DFT results

As measured, unstrained Pt3Sn (Pm-3m) has a volume of 16.00 Å³/atom (diffraction). Calculations on L12 Pt3Sn [Pm-3m] (+2% uniaxial strain along [111]) with vdW-DF-cx yield an atomic volume of 16.5 Å³/atom.
In experiments on unstrained Sr2IrO4 (I41/acd), the saturation moment per atom is 0.02 μB (weak ferromagnetic moment from spin canting, approximate). Calculations on distrontium iridium tetroxide (Sr2IrO4) [No. 123] ((100) in-plane biaxial strain of -1%) with r²SCAN yield a magnetic moment of 0.00 μB/atom.
With revTPSS, we obtain for KLiSn4Cl10 [No. 97] (at p = 4.5 GPa) a calculated smallest valence-to-conduction band gap at the same k-point of 2.832 eV.
With PBEsol, we obtain for cesium copper tribromide (CsCuBr3) [No. 139] (under uniaxial strain of +2.4% in the [001] direction) a ΔE vs. the undeformed cell of 1.123 meV/atom and a stress along the uniaxial loading direction (positive for tension) of 0.555 GPa.
With MACE-MPA-0 (machine-learned potential), we obtain for Pb3MgSe4 [I4/mmm] a lowest zone-center optical phonon frequency (negative if imaginary) of -102.3 1/cm.
Calculations on Ru2Ta2C3 [No. 12] with PBEsol (remark: without LO-TO splitting) yield a maximum zone-center phonon frequency (no LO-TO splitting) of 720 1/cm.
With r²SCAN, we obtain for PbRu2S6 [No. 162] a length of lattice vector a of 6.540 Å, a cell length c of 4.582 Å, a calculated density of 5.888 g/cm3 and a mean nearest-neighbour distance of 2.417 Å.
Calculations on In3GaBSb5 [No. 160] with PET-OMat-S (machine-learned potential) yield an isotropic shear modulus μ (Hill approximation) of 19.25 GPa, a Hill-averaged Young's modulus of 50.25 GPa, a C11 of 65.61 GPa, a C12 of 31.63 GPa, a C13 of 26.08 GPa and a C33 of 89.33 GPa.